DFT results

We ran HSE on cubic SrF2 (Fm-3m) and found that its computed lowest direct bandgap is 9.04 eV.
When α-NaVO3 (C2/c) is calculated with r²SCAN, the computed lowest direct bandgap is 3.64 eV. When it is measured, the band gap is 3.1 eV (powder, 295 K, diffuse reflectance).
When hexagonal LaBr3 is calculated with revTPSS, the computed lowest direct bandgap is 3.36 eV. Experiment gives LaBr3 (P63/m) a band gap of 5.9 eV.
When stannite Cu2ZnGeSe4 (I-42m) (on the r2SCAN structure) is calculated with HSE06 with spin-orbit coupling, the computed lowest direct bandgap is 0.72 eV. When Cu2ZnGeSe4 (I-4) is measured, the band gap is 1.38 eV (powder, diffuse reflectance).
We ran r2SCAN0 on Ba4Ge3S9Cl2 (P63) and found that its computed lowest direct bandgap is 4.94 eV. Experimentally, it has a band gap of 2.91 eV (hexagonal).
We ran HSE on CdP4 (P21/c) (geometry optimized with r2SCAN) and found that its computed lowest direct bandgap is 1.21 eV. Experiment gives it a band gap of 1.15 eV (monoclinic, polycrystal, thermal gap from electrical measurements, resistivity and Hall constant).
We ran B3LYP on Bi2Hg3S2Cl8 (C2/m) (based on the r²SCAN-rVV10 crystal structure) and found that its computed lowest direct bandgap is 4.45 eV. In the lab, it shows a band gap of 3.26 eV (optical measurement).
When Y2Mo4O15 (P21/c) (geometry optimized with r2SCAN) is calculated with G₀W₀@HSE06, the computed lowest direct bandgap is 6.18 eV.
We ran HSE on hexagonal YAlO3 and found that its computed lowest direct bandgap is 5.73 eV.
When SrBi2O6 (P-31m) (geometry optimized with r2SCAN) is calculated with HSE06 with spin-orbit coupling, the computed lowest direct bandgap is 2.94 eV.
When Pb2VO2(SeO3)2Cl (P21) (geometry optimized with r2SCAN) is calculated with HISS, the computed lowest direct bandgap is 3.06 eV.
When jamesonite (Pb4FeSb6S14) is calculated with B3LYP (remark: it relaxed far from the starting structure), the computed lowest direct bandgap is 2.73 eV.
We ran B3LYP on γ-CsPbI3 (Pnma) (based on the r²SCAN-rVV10 crystal structure) and found that its computed lowest direct bandgap is 2.76 eV.
We ran HSE on CsSmGeSe4 (P212121) (based on the r²SCAN-rVV10 crystal structure) (remark: 4f levels left out) and found that its computed lowest direct bandgap is 2.63 eV. Measurements on it find a band gap of 2.2 eV (orthorhombic).
We ran r²SCAN on orthorhombic CsPbBr3 (Pnma) and found that its computed lowest direct bandgap is 2.42 eV.
When ferroelectric LiTaO3 (R3c) is calculated with HSEsol, the computed lowest direct bandgap is 5.44 eV. Measurements on it find a smallest direct gap of 4.9 eV (298 K).